{"compound": "Ti₅CrMn₆", "space_group": "No. 71", "system": "at 10 GPa", "method": "CHGNet 0.3.0 (machine-learned potential)", "atomic volume [Å^3/atom]": 12}
{"compound": "TaP", "space_group": "I41md", "system": "-1.5% biaxial strain in the (100) plane", "method": "vdW-DF-cx", "atomic volume [Å^3/atom]": 15}
{"compound": "C₁₆H₁₁ClO", "space_group": "No. 1", "method": "r2SCAN+D3(BJ)-ATM", "atomic volume [Å^3/atom]": 10, "experimental value": "volume 10.22 Å³/atom (100 K, diffraction)"}
{"compound": "Cu3SbSe4", "space_group": "Amm2", "method": "DFT (PBEsol)", "atomic volume [Å^3/atom]": 21, "experimental value": "Cu3SbSe4 (I-42m): volume 22.59 Å³/atom (diffraction)"}
{"compound": "Pb3Cd2S5", "space_group": "I4/mmm", "system": "+0.75% biaxial strain in the (100) plane", "method": "DFT (PBEsol)", "atomic volume [Å^3/atom]": 24}
{"compound": "Pb₃Si₁₃", "space_group": "No. 160", "system": "at 6 GPa", "method": "DFT (PBEsol)", "atomic volume [Å^3/atom]": 21}
{"compound": "Au₅GaP", "space_group": "No. 123", "method": "AM05", "atomic volume [Å^3/atom]": 18}
{"compound": "half-Heusler titanium cobalt antimonide", "method": "SCAN", "atomic volume [Å^3/atom]": 16}
{"compound": "YBa₂Ag₃O₆", "space_group": "No. 123", "system": "at 12 GPa", "method": "MACE-MPA-0 (machine-learned potential)", "atomic volume [Å^3/atom]": 16}
{"compound": "Pb₅SnS₆", "space_group": "No. 10", "system": "at 4.5 GPa", "method": "BEEF-vdW", "atomic volume [Å^3/atom]": 25}
{"compound": "Sc₃Au₂Ga₄", "space_group": "No. 12", "method": "r2SCAN meta-GGA", "atomic volume [Å^3/atom]": 18}
{"compound": "Zn₄SSeTe₂", "space_group": "No. 12", "method": "r2SCAN meta-GGA", "atomic volume [Å^3/atom]": 21}
{"compound": "MgTaCo₂", "space_group": "No. 225", "method": "MS1", "atomic volume [Å^3/atom]": 13}
{"compound": "HfTiIr₄Zn₂", "space_group": "No. 107", "method": "DFT (PBEsol)", "atomic volume [Å^3/atom]": 15}
{"compound": "PuIr₃B₂", "space_group": "No. 191", "system": "+0.8% biaxial strain in the (0001) plane", "method": "HSE12s", "atomic volume [Å^3/atom]": 13}
{"compound": "LiAlTiSe4", "space_group": "I-4", "method": "optB88-vdW", "atomic volume [Å^3/atom]": 26}